First-principles data

Calculations on PrB2O4Cl [P-1] with r²SCAN yield a ρ of 4.11 g cm⁻³ and an energy relative to the most stable decomposition products of -7 meV atom⁻¹.
Calculations on EuFeO2 [P4/mmm] with r²SCAN yield a ρ of 7.74 g cm⁻³, a cohesive energy per atom of 5.41 eV/atom and a Fermi-level density of states of 0.55 per eV per atom.
Calculations on GdPd2P2 [I4/mmm] with r²SCAN yield a highest magnetic moment on any atom of 7.05 Bohr magnetons, a saturation magnetisation μ_0M_s of 0.00 T, a magnitude of the spin polarization at the Fermi level of 0.0 % and a magnetic energy difference ΔE = E_other − E_FM (lowest-energy other order) of -5 meV per magnetic atom.
Calculations on Th7C3O2 [#71] with r²SCAN yield a ΔE_f of -1.16 eV/atom.
With r²SCAN with independent particles and HSE06's gap, at long wavelengths, we obtain for NaLiSi3O7 [#20] (gap: HSE06, wavelength: 589, thickness: 500) a long-wavelength refractive index (IPA) of 1.52 and a static birefringence Δn (IPA) of 0.003.
Calculations on LiCoNi3Si3 [R3] with GGA-PBE yield a ρ of 6.13 g cm⁻³, an energy relative to the most stable decomposition products of -8 meV atom⁻¹, a cohesive energy per atom of 4.86 eV/atom and a Fermi-level density of states of 0.24 per eV per atom.
With r²SCAN0, we obtain for KMgBe3F9 [#188] a calculated lowest direct bandgap of 11.09 eV, a ρ of 2.49 g cm⁻³ and an energy relative to the most stable decomposition products of -14 meV atom⁻¹.
With r²SCAN+rVV10, we obtain for Eu2IBrF2 [#99] a ρ of 6.54 g cm⁻³, an energy relative to the most stable decomposition products of 7 meV atom⁻¹ and a cohesive energy per atom of 4.77 eV/atom.
With r²SCAN, we obtain for Na4MnH6 [Im-3m] a calculated energy gap of 0.88 eV.
Calculations on WSeBr4 [P-1] with HSE yield a calculated lowest direct bandgap of 2.09 eV.
With r²SCAN, we obtain for LaTa2O5N [#123] a ΔE_f of -2.97 eV/atom.
With GGA-PBE, we obtain for Fe2Ir2Al [I4/mmm] a magnetocrystalline anisotropy field μ_0H_A (PBE, self-consistent) of 20.2 T, a magnetic hardness parameter from self-consistent PBE calculations of 2.89, a theoretical (BH)_max limit from self-consistent PBE calculations of 291 kJ/m³ and a magnetization μ_0M (PBE) of 1.21 T.
Calculations on InVO4 [#63] with r²SCAN yield a bulk modulus B_0 of 87 GPa. Experiment gives it a bulk modulus of 69 GPa (powder, synchrotron X-ray diffraction in a diamond-anvil cell).
With GGA-PBE, we obtain for IrSi2 [Fm-3m] a volume of 15.6 Å³/atom.
Calculations on ScOF [#109] with HSE yield a ΔE_f of -3.82 eV/atom.
With r²SCAN+rVV10, we obtain for Sr2Cu2PdO4Cl2 [#139] a highest magnetic moment on any atom of 0.53 Bohr magnetons, a saturation magnetisation μ_0M_s of 0.00 T and a magnetic energy difference ΔE = E_other − E_FM (lowest-energy other order) of -98 meV per magnetic atom.
Calculations on CuFeO(SO4) [#15] with r²SCAN+U yield a net spin moment of 0.00 μB/atom.
With r²SCAN, we obtain for AcPt2Tl [#194] a ρ of 14.32 g cm⁻³, a cohesive energy per atom of 5.01 eV/atom and a Fermi-level density of states of 0.388 per eV per atom.
With GGA-PBE, we obtain for TaMoOsP2 [#186] a ρ of 11.68 g cm⁻³, an energy relative to the most stable decomposition products of 161 meV atom⁻¹, a cohesive energy per atom of 6.46 eV/atom and a Fermi-level density of states of 0.33 per eV per atom.
With rev-vdW-DF2, we obtain for CuBr-IV [P4/nmm] a volume of 21.7 Å³/atom. Measurements on CuBr (F-43m) find a volume of 23.03 Å³/atom (diffraction).
Calculations on BaLa2O4 [#166] with r²SCAN yield a calculated energy gap of 3.43 eV.
Calculations on GdAuSb [#194] with r²SCAN+rVV10 yield a net spin moment of 0.00 μB/atom.
Calculations on Li2MnCrO4 [#15] with r²SCAN yield a ρ of 4.32 g cm⁻³, an energy relative to the most stable decomposition products of 15 meV atom⁻¹ and a cohesive energy per atom of 4.95 eV/atom.
With r²SCAN, we obtain for HfCuSi2 [P4/nmm] a net spin moment of 0.00 μB/atom.